Calculated properties

At the PET-OMAD-S (machine-learned potential) level, orthorhombic ScSi2 (scandium silicide) (space group Cmcm) (remark: without LO-TO splitting) shows a highest Γ-point phonon frequency of 431 cm^-1.

At the r²SCAN level, LiCd2AlS4 (space group I-42m) (remark: without LO-TO splitting) shows a highest Γ-point phonon frequency of 432 cm^-1.

According to r²SCAN, orthorhombic Hf-Sn compound Hf2Sn (space group Cmmm) (+2% biaxial strain in the (100) plane) (remark: without LO-TO splitting) has a highest Γ-point phonon frequency of 172 cm^-1.

At the PET-OMat-S (machine-learned potential) level, InAu5Al (space group P4/mmm) (remark: without LO-TO splitting) shows a highest Γ-point phonon frequency of 276 cm^-1.

At the r²SCAN level, orthorhombic Al2InP2As (space group Imm2) (remark: without LO-TO splitting) shows a highest Γ-point phonon frequency of 435 cm^-1.

According to Stillinger-Weber (force field), Cd4Zn2SeS3Te2 (space group C2) (-3% biaxial strain in the (001) plane) (remark: without LO-TO splitting) has a highest Γ-point phonon frequency of 423 cm^-1.

At the SevenNet-l3i5 (machine-learned potential) level, trigonal Ag2ZrF6 (silver zirconium fluoride) (space group P-31m) (remark: without LO-TO splitting) shows a highest Γ-point phonon frequency of 561 cm^-1.

At the rVV10 level, monoclinic Zr2SSeTe2 (space group Pm) (remark: without LO-TO splitting) shows a highest Γ-point phonon frequency of 274 cm^-1.

According to DFT-LDA, RbKF2 (space group Fm-3m) (remark: without LO-TO splitting) has a highest Γ-point phonon frequency of 223 cm^-1.

At the r²SCAN level, tetragonal Ca-Au-Zn-Sn compound CaAuZn2Sn (space group I4mm) (remark: without LO-TO splitting) shows a highest Γ-point phonon frequency of 172 cm^-1.

According to r²SCAN, orthorhombic SiC (space group Imm2) (remark: without LO-TO splitting) has a highest Γ-point phonon frequency of 885 cm^-1. Experimentally, SiC (3-layer polytype, F-43m) has a highest zone-centre phonon of 795 cm⁻¹ (Raman).

According to HSE, AgIn2AsS2 (space group I-4m2) (at 1 GPa) (remark: without LO-TO splitting) has a highest Γ-point phonon frequency of 304 cm^-1.

According to HSE, rhombohedral Ba3GeS4O (space group R3m) (remark: without LO-TO splitting) has a highest Γ-point phonon frequency of 688 cm^-1.

According to MACE-MPA-0 (machine-learned potential), HfIr2Cu (space group P4/mmm) (remark: without LO-TO splitting) has a highest Γ-point phonon frequency of 206 cm^-1.

At the vdW-DF level, cubic CoN (cobalt nitride) (space group F-43m) (at 6 GPa) (remark: without LO-TO splitting) shows a highest Γ-point phonon frequency of 594 cm^-1.

According to r²SCAN, tetragonal CsRbCaCl4 (cesium rubidium calcium chloride) (space group I4mm) (-2.4% biaxial strain in the (001) plane) (remark: without LO-TO splitting) has a highest Γ-point phonon frequency of 339 cm^-1.

According to HSE, monoclinic BaKAuF6 (barium potassium gold fluoride) (space group C2) (on the lattice of BaAgAuF6) (remark: doubtful: this method may have relaxed the cell to another structure than the given one; without LO-TO splitting) has a highest Γ-point phonon frequency of 647 cm^-1.

At the r2SCAN+rVV10 level, monoclinic Zn3Cd3Te5Se (space group Cm) (remark: without LO-TO splitting) shows a highest Γ-point phonon frequency of 197 cm^-1.

According to GGA-PBEsol, Sr2CaRuS6 (space group I4/m) (remark: without LO-TO splitting) has a highest Γ-point phonon frequency of 394 cm^-1.

At the HSE level, tetragonal W-Pt-Ag compound WPtAg (space group P4/nmm) (remark: without LO-TO splitting) shows a highest Γ-point phonon frequency of 225 cm^-1.

At the r²SCAN level, rhombohedral Pb3SnO6 (lead tin oxide) (space group R-3) (-1% uniaxial strain along [11-20]) (remark: without LO-TO splitting) shows a highest Γ-point phonon frequency of 672 cm^-1.

According to r²SCAN, ScGaAu2O6 (space group P2/m) (remark: without LO-TO splitting) has a highest Γ-point phonon frequency of 795 cm^-1.

According to PET-MAD-S 1.6 (machine-learned potential), SrCuPb (space group I41md) (remark: without LO-TO splitting) has a highest Γ-point phonon frequency of 166 cm^-1.

According to MACE-MPA-0 (machine-learned potential), orthorhombic SnK2GeTe4 (space group Fmm2) (remark: without LO-TO splitting) has a highest Γ-point phonon frequency of 176 cm^-1.